DFT results

Al2IrRh (P4/mmm, tetragonal), keeping the RhNiAl2 lattice / r2SCAN / resistivity from phonons at 300 K (in the basal plane) 4.776 μΩ cm / resistivity from phonons at 300 K (along c) 5.009 μΩ cm / electron-phonon coupling constant λ 0.179 / electrons' mean free path at 300 K 68.33 nm
L11 PtCu (R-3m) / PBEsol / density of states within about 0.2 eV of the Fermi level 0.419 states/eV per atom / mean Fermi velocity 7.490 10⁵ m/s
L12-ordered Au3Cu / PBEsol / bulk modulus 175 GPa
LuS (Fm-3m), on the lattice of ScS / PBEsol / mean distance to the nearest neighbour 2.573 Å / mean distance from the Lu site to its 6 nearest neighbours 2.573 Å
GaSb (gallium(III) antimonide), (001)-plane biaxial strain: -2.4% / PBEsol on HSE06 bands + spin-orbit coupling / electron mobility at 300 K (mean over directions) 1748 cm²/(V s) / electron mobility at 300 K (in the strained plane, on average) 1732 cm²/(V s) / electron mobility at 300 K (normal to the strained plane) 1780 cm²/(V s) / hole mobility at 300 K (mean over directions) 4108 cm²/(V s) / hole mobility at 300 K (in the strained plane, on average) 5040 cm²/(V s) / hole mobility at 300 K (normal to the strained plane) 2244 cm²/(V s) [experimental value: unstrained GaSb (ZnS type, F-43m): electron mobility 4000 cm²/(V s), hole mobility 1400 cm²/(V s)]
AuCu3-type In3Y (Pm-3m, cubic), (001)-plane biaxial strain: +1% / r2SCAN / resistivity times mean free path, ρλ (in the basal plane) 12.16 10⁻¹⁶ Ω m² / resistivity times mean free path, ρλ (along c) 10.45 10⁻¹⁶ Ω m² / energy relative to the unstrained cell 1.894 meV/atom / mean in-plane stress, positive in tension 1.167 GPa
Ag3Ta (Pm-3m, cubic) / PBE / density of states within about 0.2 eV of the Fermi level 1.785 states/eV per atom / mean Fermi velocity 2.211 10⁵ m/s
wurtzite CdS (P63mc) / Stillinger-Weber (force field) / volume 24.8 Å³/atom [experimental value: volume 25.12 Å³/atom (diffraction)]
cubic zinc(II) sulfide, (001)-plane biaxial strain: +1% / PBEsol (remark: doubtful) / mean in-plane stress, positive in tension 0.679 GPa
MoSb (P-6m2, hexagonal) / r2SCAN / resistivity from phonons at 300 K (in the basal plane) 23.59 μΩ cm / resistivity from phonons at 300 K (along c) 22.18 μΩ cm / electron-phonon coupling constant λ 0.356 / electrons' mean free path at 300 K 7.695 nm
ScPb3Se4 (Pm-3m) / LAK (remark: doubtful) / density of states within about 0.4 eV of the Fermi level 0.507 states/eV per atom
zinc-blende ZnO, (001)-plane biaxial strain: +1.2% / Tersoff (force field) / volume 11.9 Å³/atom [experimental value: unstrained ZnO (P63mc): volume 11.90 Å³/atom (293 K, diffraction)]
HfOs (Pm-3m) / rev-vdW-DF2 / bulk modulus 230 GPa
rock-salt SrSe (Fm-3m), -2.4% uniaxial strain along [110] / GW (G0W0 from PBE) / calculated smallest direct gap 3.943 eV [experimental value: unstrained SrSe (Fm-3m): smallest direct gap 4.47 eV (single crystal, optical spectra)]
cubic boron monoarsenide, (111)-plane biaxial strain: +0.8% / GFN1-xTB (tight binding) / hole mass (harmonic mean over directions) 0.203 m_e / energy relative to the unstrained cell 2.048 meV/atom / mean in-plane stress, positive in tension 3.069 GPa
ZrHf3C4 (Pm-3m, cubic) / PET-OMAD-S (machine-learned potential) / volume 12.4 Å³/atom
HgNa2O2 (I4/mmm, tetragonal), (001) biaxial strain, ε_∥ = -4.5%, ε_⊥ = 0 / HSE06@PBE / calculated smallest direct gap 2.997 eV
AlIn2N3 (I-4m2, tetragonal) / PBEsol / lowest optical phonon at the zone centre (negative if imaginary) 102.8 cm⁻¹ / mean lattice thermal conductivity at 300 K 70.27 W/(m K) / lattice thermal conductivity across the c axis at 300 K 81.47 W/(m K) / mean lattice thermal conductivity at 300 K with a single isotope of each element 70.85 W/(m K)
Zn3MgO4 (P-43m, cubic) / PBE / electron effective mass 0.20 m_e
TaTiC2 (P4/mmm, tetragonal) / RPBE / calculated band gap 0.00 eV
B11 AgTi (P4/nmm, tetragonal) / PBEsol / resistivity times mean free path, ρλ (along c) 20.15 10⁻¹⁶ Ω m²
Sn2Cu3Pd3 (P-6m2, hexagonal) / WC / calculated band gap 0.00 eV
B3 titanium monocarbide / vdW-DF-cx / calculated smallest direct gap 0.380 eV
TaWC (R3m, rhombohedral) / SevenNet-l3i5 (machine-learned potential) / volume 13.5 Å³/atom
4H-Ag (P63/mmc), -4.5% biaxial strain in the (0001) plane / PBE / density of states within about 0.2 eV of the Fermi level 0.269 states/eV per atom / mean Fermi velocity 14.04 10⁵ m/s / mean in-plane stress, positive in tension -11.64 GPa
wurtzite carborundum, (0001)-plane biaxial strain: +1.6% / PBEsol / lowest optical phonon at the zone centre (negative if imaginary) 253.9 cm⁻¹ / mean lattice thermal conductivity at 300 K 371.7 W/(m K) / lattice thermal conductivity across the c axis at 300 K 384.4 W/(m K) / lattice thermal conductivity along the c axis at 300 K 346.3 W/(m K) / mean lattice thermal conductivity at 300 K with a single isotope of each element 414.1 W/(m K) [experimental value: SiC (6H, P63mc): thermal conductivity 4.9 W/(cm K) (single crystal, in the basal plane, 300 K, n-type, N impurity 1e17 per cm3, longitudinal heat flow); unstrained SiC (4H, P63mc): thermal conductivity 345 W/(m K) (single crystal, along c, 300 K, semi-insulating); unstrained SiC (6H, P63mc): thermal conductivity 4.9 W/(cm K), or 490 W/(m K) (298 K)]
Pd2ZrSi2 (I4/mmm, tetragonal) / PBEsol / formation energy -0.87 eV/atom
Cd2HgS3 (P3m1, trigonal) / GLLB-SC / hole mass (harmonic mean over directions) 0.286 m_e
hexagonal nickel(II) selenide (P63/mmc, hexagonal) / PBEsol / volume 14.7 Å³/atom [experimental value: volume 15.55 Å³/atom (diffraction)]
chalcopyrite copper aluminum telluride / PBE (remark: without LO-TO splitting) / highest zone-center phonon 308 cm-1
AlYN2 (P3m1, trigonal) / PET-OMat-S (machine-learned potential) / elastic constant C44 38.94 GPa / Poisson's ratio (Hill average) 0.356 / longitudinal speed of sound in a polycrystal 6.676 km/s / transverse speed of sound in a polycrystal 3.153 km/s / elastic Debye temperature 433.3 K
B3 beryllium telluride, +2% [111] uniaxial strain, lateral dimensions fixed / RPBE+D3 / electron effective mass 0.29 m_e